1. trigonal Cs$_{3}$Sb$_{2}$Br$_{9}$ in P$\bar{3}$m1, uniaxial strain ε = +2% along [1$\bar{1}$00]: WC volume per atom 37 Å³ per atom [experiment: unstrained Cs3Sb2Br9 (P-3m1): volume = 37.80 Å³/atom (diffraction)]
2. rock-salt MgS in Fm$\bar{3}$m: LDA ε(0) 14 [experiment: static permittivity = 11 (rock salt)]
3. MnSiN2 in Pna21: LDA average electron effective mass 2.83 m0
4. ordered ZnSn$_{0.5}$Ge$_{0.5}$O$_{3}$ in R3, uniaxial strain ε = +1% along [0001]: SevenNet-0 (machine-learned potential) volume per atom 11 Å³ per atom
5. CdBr$_{2}$ (cadmium bromide), sheet, in the CdCl$_{2}$ lattice: LDA average electron effective mass 0.34 m0
6. Mg$_{3}$Sb$_{2}$ (magnesium antimonide) in P$\bar{3}$m1: r2SCAN0 calculated direct band gap 2.772 eV
7. ZrSn$_{2}$PtS$_{8}$ (zirconium tin platinum sulfide) in C2/m: PET-OMAD-S (machine-learned potential) arithmetic mean of the Voigt and Reuss shear moduli 23.36 GPa, E$_{Hill}$ 58.11 GPa, polycrystalline Poisson's ratio ν (Hill average) 0.244, longitudinal wave speed c$_{L}$ in a polycrystal 3.757 km/s, v$_{t}$ (polycrystal) 2.187 km/s, Θ$_{D}$ (elastic) 257.4 K
8. ZrTi$_{2}$VC$_{4}$ (zirconium titanium vanadium carbide) in Pmmm, biaxially strained by -1.2% in the (001) plane: PBE maximum distance from Ti to its first-shell neighbors 2.225 Å, strain along the (001) plane normal 0.674 %
9. HfSnSi$_{2}$O$_{8}$ in I$\bar{4}$m2, shear strain of +1.5% between the [100] and [001] directions: LDA calculated direct band gap 2.475 eV
10. SrEuCuO4 in I4mm: HSEsol calculated bandgap energy 0.0 eV
11. Ba$_{2}$FeTeO$_{6}$ in Fm$\bar{3}$m: PBEsol (remark: doubtful) electronic density of states near the Fermi level (within about 0.2 eV) 0.170 states/eV per atom, spin polarisation in the vicinity of the Fermi level -81.72 %
12. Al$_{3}$PAs$_{2}$ in I$\bar{4}$m2, uniaxial strain ε = -1.5% along [100]: GFN1-xTB (tight binding) volume per atom 21 Å³ per atom
13. Ag$_{2}$ZnCrF$_{7}$ (silver zinc chromium fluoride) in Imma: PBE+U E$_{form}$ -2.3 eV atom⁻¹
14. TlBiSe$_{2}$ (thallium bismuth selenide) in R$\bar{3}$m: revPBE calculated direct band gap 0.430 eV
15. TaSnS$_{4}$ (tantalum tin sulfide) in P$\bar{6}$m2: PBE+D3(BJ) E$_{form}$ -0.7 eV atom⁻¹
16. LiSi (lithium silicide) in Fd$\bar{3}$m: RPBE volume per atom 16 Å³ per atom [experiment: LiSi (I41/a): volume = 15.70 Å³/atom (293 K, diffraction)]
17. HfVNiSi4 in Cmcm: PBE maximum local spin moment 0.250 μ_B
18. Hf$_{2}$Ti$_{2}$VN$_{5}$ (hafnium titanium vanadium nitride) in I4mm: r2SCAN electronic density of states near the Fermi level (within about 0.2 eV) 0.446 states/eV per atom
19. ordered GaP$_{0.5}$As$_{0.5}$ in P3m1, external pressure of 1.5 GPa: PBEsol (remark: without LO-TO splitting) highest Γ-point phonon frequency 358 1/cm
20. Gd$_{2}$O$_{3}$ (gadolinium oxide) in P$\bar{4}$m2: PBEsol arithmetic mean of the Voigt and Reuss shear moduli 45.89 GPa, E$_{Hill}$ 121.1 GPa, elastic stiffness c11 189.2 GPa, elastic stiffness c12 98.03 GPa, elastic stiffness c13 59.40 GPa, elastic stiffness c33 198.0 GPa [experiment: Gd2O3 (C2/m): Young's modulus = 157 GPa (powder, sonic resonance); Gd2O3 (monoclinic, C2/m): shear modulus = 58 GPa (polycrystal, 293 K, zero porosity, read from graph)]
21. tetragonal Ba$_{2}$GdTaO$_{6}$: PBE+U lattice parameter along the a axis 6.032 Å, c-axis length 8.625 Å [experiment: a = 5.997, c = 8.518 Å (tetragonal)]
22. LaNi$_{2}$Ge$_{2}$ (lanthanum nickel germanide) in I4/mmm, external pressure of 8 GPa: PET-OMat-S (machine-learned potential) volume per atom 16 Å³ per atom
23. rock-salt GeSe in Fm-3m: LDA (VWN)+SOC (remark: doubtful: so small a gap may close between the k-points) calculated bandgap energy 0.1 eV [experiment: GeSe (Pnma): band gap = 1.08 eV (indirect)]
24. ScMn2 in P63/mmc: PBEsol electronic density of states near the Fermi level (within about 0.4 eV) 1.085 states/eV per atom